Computed values

With DFT-LDA, we obtain for Sn2Ge5Si (P3m1) (+0.75% uniaxial strain along [0001]) an atomic volume of 24.7 Å³/atom.
Calculations on AlYO3 (R32) (at 6 GPa) with DFT (PBEsol) yield a unit-cell edge length a of 5.296 angstrom, a lattice parameter c of 13.54 angstrom, a crystallographic density D_x of 4.966 g/cc, an average nearest-neighbor distance of 1.985 angstrom, a smallest first-neighbour distance of yttrium of 2.113 angstrom and a maximum distance from Y to its first-shell neighbors of 2.364 angstrom. When AlYO3 (perovskite, Pnma) at ambient pressure is measured, the density is 5.35 g/cm³ (from unit-cell volume).
With rVV10, we obtain for Au a second-order elastic constant C44 of 23.65 GPa, a Hill-averaged Poisson ratio of 0.440, a polycrystalline longitudinal sound velocity of 2.953 km/s, a polycrystalline transverse sound velocity of 0.964 km/s and a θ_D from elastic constants of 123.1 K. As measured, it has a C44 of 41.5 GPa (fcc, single crystal, 298 K, adiabatic), a Poisson's ratio of 0.44 (polycrystal, 295 K), a longitudinal speed of sound of 3240 m/s (293 K, hard drawn), a transverse speed of sound of 1200 m/s (293 K, hard-drawn) and a Debye temperature of 165 K (low-temperature value).
With DFT (PBEsol), we obtain for Ti4Nb2C3N3 (Pm) (+1.6% biaxial strain in the (001) plane, other dimensions held) a D(E) averaged from about 0.4 eV below to about 0.4 eV above E_F of 0.345 states/eV per atom, an E_strain of 10.27 meV atom⁻¹ and a direction-averaged in-plane stress σ_ip (positive for tension) of 10.17 GPa.